Simulation summary

Within PET-OMat-S (machine-learned potential), CuAu-ordered Ga₂SbAs (P4̄m2) is found to have a mean atomic volume of 27 A^3/atom. Within MEAM (force field), TiAl2 (Cmmm) (+0.75% uniaxial strain along [001]) is found to have a mean atomic volume of 17 A^3/atom. Experiment gives unstrained TiAl2 (Cmmm) a volume of 16.09 Å³/atom (diffraction). ZnCdSe₂ (P3m1) was studied in PBE+D3, where its mean atomic volume equals 26 A^3/atom. Within revPBE, cristobalite-type BPO₄ (I4̄) is found to have a mean atomic volume of 11 A^3/atom. In experiments on BPO4 (I-4), the volume is 10.38 Å³/atom (diffraction). Within CHGNet 0.3.0 (machine-learned potential), Ga4PN3 (P-43m) is found to have a mean atomic volume of 14 A^3/atom. SrPdCdCu (F-43m) was studied in SevenNet-0 (machine-learned potential), where its mean atomic volume equals 21 A^3/atom. Within GGA-PBEsol, quartz (SiO₂) (P3₂21) (at 6 GPa) is found to have a mean atomic volume of 11 A^3/atom. In experiments on SiO2 (P3121) at ambient pressure, the volume is 12.62 Å³/atom (diffraction). NaCl-type YSb (at 4 GPa) was studied in GGA-PBEsol, where its mean atomic volume equals 27 A^3/atom. In the lab, YSb (Fm-3m) at ambient pressure shows a volume of 29.28 Å³/atom (diffraction). Within r2SCAN meta-GGA, zinc-blende InSb is found to have a mean atomic volume of 35 A^3/atom. Measurements on InSb (F-43m) find a volume of 34.12 Å³/atom (diffraction). Within r2SCAN meta-GGA, NiPd₃ (C2/c) is found to have a mean atomic volume of 14 A^3/atom. Within GGA-PBEsol, BiCu₄As₃S₄ (Pm) (+1.6% biaxial strain in the (001) plane) is found to have a mean atomic volume of 20 A^3/atom. TiAl₄C₄ (P3̄m1) (+3% uniaxial strain along [1-100]) was studied in PET-OMat-S (machine-learned potential), where its mean atomic volume equals 11 A^3/atom. Within EAM (force field), L10 FeNi (at 10 GPa) is found to have a mean atomic volume of 10 A^3/atom. In the lab, FeNi (P4/mmm) at ambient pressure shows a volume of 11.49 Å³/atom (diffraction). Pt₂GeSi (P4/mmm) (at 8 GPa) was studied in rSCAN, where its mean atomic volume equals 15 A^3/atom. Zn₂GeSiN₄ (P2₁) (-0.5% biaxial strain in the (001) plane) was studied in DFT-LDA, where its mean atomic volume equals 10 A^3/atom. GeSi₃O₈ (P2/m) (-2.4% uniaxial strain along [100]) was studied in rigid-ion Morse (force field), where its mean atomic volume equals 9 A^3/atom. Within GGA-PBEsol, TiO₂(B) (C2/m) (+1.5% uniaxial strain along [010]) is found to have a mean atomic volume of 12 A^3/atom. Experiment gives unstrained TiO2 (P42/mnm) a volume of 10.38 Å³/atom (diffraction). SnSi3 (R3m) (+3% uniaxial strain along [0001]) was studied in SCAN, where its mean atomic volume equals 24 A^3/atom. Within PET-OMAD-S (machine-learned potential), RbLaTa2O7 (P4/mmm) (+3% biaxial strain in the (110) plane) is found to have a mean atomic volume of 16 A^3/atom. Pb2MgSe2Te (P-3m1) was studied in GGA-PBE, where its mean atomic volume equals 29 A^3/atom. Mo₂WC₃ (P6̄m2) (+2% uniaxial strain along [1-100]) was studied in revTPSS, where its mean atomic volume equals 10 A^3/atom. Lu₂GeSiO₇ (Pm) was studied in GGA-PBE, where its mean atomic volume equals 13 A^3/atom. TlAlF4 (P4/mmm) (+3% uniaxial strain along [001]) was studied in GGA-PBEsol, where its mean atomic volume equals 14 A^3/atom. Experimentally, unstrained TlAlF4 (P4/mmm) has a volume of 14.36 Å³/atom (diffraction). AlInYN₃ (P3m1) was studied in r2SCAN meta-GGA, where its mean atomic volume equals 12 A^3/atom. Ga2AlP3 (P63mc) was studied in PET-MAD-S 1.6+D3(BJ) (machine-learned potential), where its mean atomic volume equals 20 A^3/atom. Pb2SnSeTe2 (Imm2) was studied in r2SCAN meta-GGA, where its mean atomic volume equals 32 A^3/atom. Within GGA-PBE, SnSrS₃ (P6₃mc) is found to have a mean atomic volume of 27 A^3/atom. Within r2SCAN meta-GGA, NbTaC₂ (P6̄m2) is found to have a mean atomic volume of 13 A^3/atom. Within BLYP, AlV₂C MAX phase is found to have a mean atomic volume of 12 A^3/atom. Within PET-OMat-S (machine-learned potential), NiSrBaAsO₆ (I4̄m2) is found to have a mean atomic volume of 13 A^3/atom. wurtzite CdS (P6₃mc) (+1.6% biaxial strain in the (0001) plane) was studied in DFT-LDA, where its mean atomic volume equals 24 A^3/atom. When unstrained CdS (P63mc) is measured, the volume is 25.12 Å³/atom (diffraction). AlI₃O₉ (P6₃) was studied in GGA-PBE, where its mean atomic volume equals 15 A^3/atom.